DFT results

At the DFT (PBEsol) level, TaWMoP3 (space group Amm2) shows a volume of 14.6 Å³ per atom.
At the PW91 level, fcc Ir (space group Fm-3m) shows a volume of 14.6 Å³ per atom. When it is measured, the volume is 14.15 Å³/atom (diffraction).
According to PET-OMAD-S+D3(BJ) (machine-learned potential), InGaAl2N4 (space group Cm) has a volume of 11.7 Å³ per atom.
At the MACE-MPA-0 (machine-learned potential) level, Al2Ru (space group I4/mmm) shows a volume of 13.8 Å³ per atom.
At the MACE-MPA-0 (machine-learned potential) level, TiZnAg2O4 (space group P-3m1) shows a volume of 12.8 Å³ per atom.
According to PET-MAD-S 1.6 (machine-learned potential), Cd6S5Se (space group P3m1) has a volume of 25.9 Å³ per atom.
At the PET-OMAD-S (machine-learned potential) level, Li2HOCl (space group Pnma) (under biaxial strain of +1.2% in the (001) plane) shows a volume of 14.7 Å³ per atom.
At the DFT-LDA level, CaCu5-type Cu5Y shows a volume of 13.8 Å³ per atom. As measured, it has a volume of 14.81 Å³/atom (diffraction).